First-principles data

[LDA] AlBN2 in P-4m2, no. 115 (remark: without LO-TO splitting): top optical phonon = 962 cm-1
[LDA] cubic GaN, +2.4% uniaxial deformation along [001]: energy relative to the unstrained cell = 3.621 meV/atom, uniaxial stress, positive in tension = 4.462 GPa
[PBE] Li2DyCo in P-43m, no. 215: energy of formation = 0.10 eV/atom
[PBE+D3(BJ)] NbSTe in P-6m2, no. 187: volume = 21.5 Å³/atom
[LDA] AlP, isolated sheet: lowest optical phonon at the zone centre (negative if imaginary) = 44.01 cm⁻¹
[rVV10] AlBCTe in P3m1, no. 156: lowest optical phonon at the zone centre (negative if imaginary) = -79.04 cm⁻¹
[MACE-MPA-0+D3(BJ) (machine-learned potential)] In3GaAs2P2 in P-4m2, no. 115: energy of formation = -0.21 eV/atom
[AM05] rock-salt CrN in Fm-3m, no. 225 (remark: not the ground state): net moment = 0.75 μB/atom
[r2SCAN] In6Se5S, isolated sheet, -2% uniaxial strain along the shortest lattice vector: ionization energy = 6.33 eV
[r2SCAN] KCoF3 in P4/mmm, no. 123, pressurized to 1.5 GPa: density of states within about 0.4 eV of the Fermi level = 0.692 states/eV per atom, largest spin moment on one atom = 2.728 μB; vs experiment: KCoF3 (P4/mmm) at ambient pressure: ordered moment 3.33 μB (powder, for Co, neutron diffraction)
[GW (G0W0@PBE)] antifluorite Na2S in Fm-3m, no. 225: calculated band gap = 4.17 eV
[PBEsol] LaAl2N3 in P-3m1, no. 164: elastic constant C33 = 459.9 GPa, elastic constant C44 = 65.68 GPa
[PBE+U] CdV2O4 in I41/a: net moment = 0.57 μB/atom
[LDA+U] Pb2NiMoO6 in Fm-3m, no. 225: net moment = 0.20 μB/atom
[PBE] Ga5P3As2 in R3m, no. 160: hole mass (harmonic mean over directions) = 0.136 m_e, shear modulus (Hill average) = 46.77 GPa, Young's modulus (Hill average) = 114.7 GPa, elastic constant C11 = 139.7 GPa, elastic constant C12 = 39.08 GPa
[RPBE] GaTaC2 in P63mc, no. 186: hole mass (harmonic mean over directions) = 3.482 m_e